First-principles data

## SrPt5Ga2 (Immm)
r²SCAN results
formation enthalpy: -0.75 eV atom⁻¹

## La3Rh9B2As (P-3m1)
r²SCAN results
formation enthalpy: -0.71 eV atom⁻¹

## SrIrGa2 (Cmcm)
r²SCAN results
formation enthalpy: -0.62 eV atom⁻¹

## Rb3Sc(AsO4)2 (P-3m1)
r²SCAN results
formation enthalpy: -2.17 eV atom⁻¹

## CeIr2 (Fd-3m)
r²SCAN results
formation enthalpy: -0.82 eV atom⁻¹

## LaPuZn2Sb2O2 (P4mm)
r²SCAN results
formation enthalpy: -1.80 eV atom⁻¹

## YRhCu (P-6m2)
r²SCAN results
formation enthalpy: -0.48 eV atom⁻¹

## RbSrHgCl5 (C2/c)
r2SCAN+rVV10 results
formation enthalpy: -1.94 eV atom⁻¹

## RhRuTe4 (P2_1/c)
r²SCAN results
formation enthalpy: -0.40 eV atom⁻¹

## turquoise (CuAl6(PO4)4(OH)8·4H2O)
r2SCAN+U results
formation enthalpy: -2.13 eV atom⁻¹

## Mg3GaAl (Immm)
r²SCAN results
formation enthalpy: -0.03 eV atom⁻¹

## Sc(OH)Br2·5H2O (P-1)
r2SCAN+rVV10 results
formation enthalpy: -1.35 eV atom⁻¹

## Cs2PbPuO6 (C2/m)
r²SCAN results
formation enthalpy: -1.95 eV atom⁻¹

## Ni5Sb2 (C2/m)
r²SCAN results
formation enthalpy: -0.12 eV atom⁻¹
observed: Ni5Sb2 (C2): formation enthalpy = -152 kJ/mol

## La2NiS (Cmcm)
r²SCAN results
formation enthalpy: -1.30 eV atom⁻¹

## Sr2Pt2Bi (C2/c)
r2SCAN+rVV10 results
formation enthalpy: -0.88 eV atom⁻¹

## CdZnAsCl (R3m)
r2SCAN+rVV10 results
formation enthalpy: -0.56 eV atom⁻¹

## cesium tetrachlorocobaltate (Pnma)
r2SCAN+U+rVV10 results
formation enthalpy: -1.82 eV atom⁻¹

## Na2Ni(CO3)(PO4) (P1)
r2SCAN+U results
formation enthalpy: -1.92 eV atom⁻¹

## VCrMnAl (F-43m)
r²SCAN results
formation enthalpy: -0.28 eV atom⁻¹

## Zn2FeV3O11 (P-1)
r2SCAN+U results
formation enthalpy: -2.12 eV atom⁻¹

## Ca3Cu4Sn4 (Immm)
r²SCAN results
formation enthalpy: -0.39 eV atom⁻¹

## Ba3Sr2Ca3 (Pmmn)
r²SCAN results
formation enthalpy: -0.02 eV atom⁻¹

## Na2Ca3PuO6 (C2/m)
r²SCAN results
formation enthalpy: -2.91 eV atom⁻¹

## LaAgBr4 (C2/m)
r2SCAN+rVV10 results
formation enthalpy: -1.58 eV atom⁻¹

## FrPdTe (C2/m)
r2SCAN+rVV10 results
formation enthalpy: -0.77 eV atom⁻¹

## L12 YAl3 (Pm-3m)
r²SCAN results
formation enthalpy: -0.44 eV atom⁻¹
observed: YAl3 (P63/mmc): formation enthalpy = -186 kJ/mol, or -0.481 eV per atom (give or take 0.019, at 298 K, by high-temperature Calvet calorimetry)

## Yb3GaC (Pm-3m)
r²SCAN results
formation enthalpy: -0.29 eV atom⁻¹

## Sc6ZrSe8 (Fm-3m)
r²SCAN results
formation enthalpy: -1.83 eV atom⁻¹

## LaAg4In8 (I4/mmm)
r²SCAN results
formation enthalpy: -0.20 eV atom⁻¹

## KAuBr4 (P21/c)
r2SCAN+rVV10 results
formation enthalpy: -0.83 eV atom⁻¹
observed: formation enthalpy = -486.1 kJ/mol (isoperibol solution calorimetry)

## TiFeCoZn (P-4m2)
r²SCAN results
formation enthalpy: -0.10 eV atom⁻¹